DFT results

Calculations on HgCdTe₂ (space group R3m, No. 160) with PBEsol yield an a-axis lattice constant of 4.593 Å, a lattice constant c of 22.46 Å, a density of 6.899 g/cc, an average nearest-neighbor distance of 2.808 Å, a d_min(Cd–first shell) of 2.805 Å and a d_max from Cd to its first coordination shell of 2.805 Å.

With r2SCAN, we obtain for AgNaCl₂ (space group R3̄m, No. 166) a density of 3.883 g/cc and an average nearest-neighbor distance of 2.782 Å.

Calculations on MoWSeTe₂S (space group P3m1, No. 156) (under biaxial strain of +1.5% in the (0001) plane) with LDA yield an average electron effective mass of 0.82 m₀.

Calculations on BiSbTe3 (space group R3m) with LDA (remark: without LO-TO splitting) yield a highest Γ-point phonon frequency of 158 cm-1. Measurements on BiSbTe3 (alloy, R-3m) find a highest zone-centre phonon of 155.5 cm⁻¹ (Raman).

Calculations on BiSb₃Se₃Te₃ (space group R3m, No. 160) with PBE+D3(BJ) yield a mean atomic volume of 29.2 Å3/atom.

Calculations on theta-Al₂O₃ (space group C2/m, No. 12) (under biaxial strain of +3% in the (001) plane) with PET-OMAD-S+D3(BJ) (machine-learned potential) yield a frequency of the lowest Γ-point optical mode (negative values denote imaginary frequencies) of 181.9 cm-1.

With r2SCAN, we obtain for GeSiO4 (space group C2) (+4.5% biaxial strain in the (001) plane) a calculated minimum direct band gap of 4.824 eV.

Calculations on zinc-blende BeS (space group F4̄3m, No. 216) (-2% uniaxial strain parallel to [001]) with PBE yield a total (electronic + ionic) dielectric constant of 7.3.

With PBE, we obtain for ZrHfGe₂O₈ (space group I4̄, No. 82) (under biaxial strain of +2% in the (001) plane) a strain perpendicular to the (001) plane of -1.642 %.

With MACE-MPA-0+D3(BJ) (machine-learned potential), we obtain for Ta₂ScLuO₈ (space group P2, No. 3) a frequency of the lowest Γ-point optical mode (negative values denote imaginary frequencies) of 93.31 cm-1.

Calculations on NbTiSr₂O₆ (space group P4/mmm, No. 123) (under biaxial strain of +1.6% in the (100) plane) with CHGNet 0.3.0 (machine-learned potential) yield a mean atomic volume of 13.3 Å3/atom.

Calculations on Zn₃SSeTe (space group P3m1, No. 156) with PET-OMat-S (machine-learned potential) yield a mean atomic volume of 24.4 Å3/atom.